DFT results

* GaVC2 [P63mc], (11-20) surface, 4.9 Å film: PET-OMAD-S (machine-learned potential) surface energy 2.02 J/m2
* Sn4Ge2Se3Te3 [#6]: LDA calculated widest gap near the Fermi level 0.307 eV, calculated gap between filled and empty levels 0.307 eV
* ordered Ga0.5Al0.5P0.5Sb0.5 [#160], neutral Ga-on-Al antisite, vs. pure elements, 28 atoms/cell: RPBE (remark: doubtful: it includes the strain energy of another functional's geometry) defect formation energy 0.11 eV
* 2H-WSSe [P63mc], sheet, 1 layer: r2SCAN+rVV10 (remark: doubtful: it includes the strain energy of another functional's geometry) energy of formation -0.71 eV/atom
* zinc-blende AlAs [F-43m]: GGA-PBEsol longitudinal speed of sound in a polycrystal 5.819 km/s, transverse speed of sound in a polycrystal 3.269 km/s, elastic Debye temperature 381.3 K; vs measured: longitudinal speed of sound = 5.7 km/s (approximate, derived from GaAs/AlAs superlattice line frequencies with elastic model, along growth axis, Raman folded acoustic phonons), Debye temperature = 417 K (sphalerite)
* HfSeTe, Nb incorporated on the Hf sublattice in a sheet, 14.3% Nb-doped: GGA-PBE (remark: doubtful) work function 4.86 eV
* MnSiSb2 [#156]: MACE-MPA-0 (machine-learned potential) (remark: doubtful: it relaxed to a cell whose proportions differ from the given one's by over 8%) elastic constant C44 9.32 GPa, Poisson's ratio (Hill average) 0.415, longitudinal speed of sound in a polycrystal 3.079 km/s, transverse speed of sound in a polycrystal 1.171 km/s, elastic Debye temperature 128.7 K
* ordered Hf0.25Zr0.25Ti0.5N [#25]: GGA-PBEsol lattice constant a 3.037 Å, lattice constant b 5.241 Å, lattice constant c 5.262 Å
* Sc2InN3 (10-10) [#164], film 11.1 angstroms in thickness: GGA-PBE surface energy 2.60 J/m2
* I-Cu2WS4 [#121], free-standing 2D crystal, 1 monolayer: rev-vdW-DF2 energy of formation -0.45 eV/atom
* La4Zr3O12 [#148]: r²SCAN lattice constant a 5.837 Å, lattice constant c 26.68 Å, density 6.463 g/cm³, mean distance to the nearest neighbour 2.149 Å, mean distance from Zr to its 6 nearest neighbours 2.109 Å
* β-Si3N4 (0001), film 5.8 angstroms in thickness: PW91 ionization energy 6.25 eV
* ordered Al0.625In0.375P0.375As0.25Sb0.375 [#6]: mBJ mean electron mass 0.16 m_e
* HfMo2Si6 (001) [#21], film 6.5 angstroms in thickness: GGA-PBEsol surface energy 2.30 J/m2
* Fe6Co5Ni [#47]: EAM (force field) bulk modulus 177 GPa
* AlV [#187]: GGA-PBEsol lattice constant a 2.736 Å, lattice constant c 4.381 Å, density 4.556 g/cm³, mean distance to the nearest neighbour 2.700 Å, shortest distance between two atoms 2.700 Å
* ScAgO2 [#194], neutral Sc vacancy, vs. pure elements, 32 atoms/cell: r²SCAN (remark: doubtful: it includes the strain energy of another functional's geometry) defect formation energy 13.48 eV
* In2GaP2Sb (11-20) [#156], film 8.5 angstroms in thickness: GGA-PBE surface energy 0.33 J/m2
* ordered Hf0.5Zr0.5S1.5Te0.5 [#8], free-standing 2D crystal, 5 ML: rVV10 (remark: doubtful) work function 5.14 eV
* brannerite-type CdV2O6 (010) [#12], film 5.3 angstroms in thickness: GGA-PBEsol mean distance to the nearest neighbour 1.752 Å, distance between the film's outermost nuclei 5.157 Å, shortest distance between two atoms 1.632 Å
* ordered Sn0.5Ge0.5CrTe3, free-standing 2D crystal: GGA-PBEsol energy of formation -0.08 eV/atom
* Zr3CN [#161], O incorporated on the N sublattice, 1 of 6 replaced: GGA-PBEsol substitution energy -1.94 eV
* HfN [P63/mmc], neutral Hf vacancy, 36-atom cell: GGA-PBE density of states within about 0.4 eV of the Fermi level 0.240 states/eV per atom
* Ta2AsP [Imm2], Hf substituting for Ta (next to 2 As and 4 P), 1 in 18: GGA-PBE lattice constant a 3.386 Å, lattice constant b 3.424 Å, lattice constant c 11.62 Å, mean distance from the doped site to its 6 nearest neighbours 2.622 Å, change in volume per atom 0.667 %
* Sr [#229]: GGA-PBEsol volume 50.8 Å³/atom; vs measured: Sr (Fm-3m): volume = 56.32 Å³/atom (diffraction)
* HfTa2C3 [I4/mmm], O substituting for C (next to 4 Hf and 2 Ta), 1 in 15: MACE-MPA-0 (machine-learned potential) substitution energy -2.85 eV
* Ta2NbSi6 [#21], neutral Ta-on-Si antisite (next to 3 Nb, 9 Si and 2 Ta), 36 atoms per supercell: GGA-PBEsol mean outward shift of the defect site's first shell of neighbours 0.018 Å, largest shift of a host atom 0.108 Å
* RuNiGe2 [P21], (001) surface, 4.7 Å film: PET-OMat-S (machine-learned potential) surface energy 1.01 J/m2
* Sn2GeW3O15 [#8]: SevenNet-l3i5 (machine-learned potential) bulk modulus 143 GPa
* ordered MgSn0.5Ge0.5O3 [#146]: GGA-PBE density 5.173 g/cm³, mean distance to the nearest neighbour 1.974 Å, lattice constant a 5.181 Å, lattice constant c 13.92 Å, mean distance from Ge to its 6 nearest neighbours 1.949 Å, mean distance from Sn to its 6 nearest neighbours 2.111 Å
* MnFeSe2 (11-20) [#164], film 7.6 angstroms in thickness: GGA-PBE mean distance to the nearest neighbour 2.472 Å, distance between the film's outermost nuclei 6.373 Å, shortest distance between two atoms 2.401 Å
* CoAgAl2 [#123], Zn incorporated on the Al sublattice, 1 of 16 replaced: PET-OMat-S (machine-learned potential) substitution energy 0.45 eV